Computed values

* Cu2ZnSiTe2Se2 (C2): DD-r2SCANH with spin-orbit coupling smallest vertical gap relative to the band gap Eg, both from DD-r2SCANH 0.00 eV
* CrB-type HfAl (Cmcm), (041) surface: DFT-r2SCAN surface energy 1.99 J m-2
* trigonal Bi2SbTe3(0001) surface (#164): r2SCAN+rVV10 surface energy 0.16 J m-2
* double perovskite La2MgGeO6: a learned potential, harmonic, on a structure that the potential relaxed and DFT didn't lowest zone-center optical phonon frequency (MLIP, imaginary shown as negative) 46 cm⁻¹, highest Γ-point phonon frequency without LO-TO splitting (machine-learning potential) 752 cm⁻¹, minimum phonon frequency over cell-doubling q-points with a machine-learned interatomic potential (negative values denote imaginary frequencies) 69 cm⁻¹, largest imaginary phonon frequency from a machine-learning potential (given as negative, 0 if none) 0 cm⁻¹, maximum phonon frequency (machine-learning potential) 754 cm⁻¹, average phonon frequency from a machine-learning interatomic potential 354 cm⁻¹
* orthorhombic Sc4BiS2 (scandium bismuth sulfide) (#63): DFT-r2SCAN photon-energy span of the hyperbolic band 0.00 eV, chroma C* 11, L* 71, redness (a*) 3, b* color value (+ yellow, − blue) 11, minimum ħω_p over polarizations 1.76 eV
* trigonal RaAg2MnV2O8 (#147): r2SCAN+U formation energy -2.13 eV/atom
* rhombohedral LaGaO3 (R-3c): DFT-r2SCAN atomic volume 11.8 Å^3/atom; vs lab value: volume = 11.91 Å³/atom (diffraction)
* rhombohedral Th3AsN3 (#148): DFT-r2SCAN (remark: without LO-TO splitting) highest Γ-point phonon frequency 562 cm⁻¹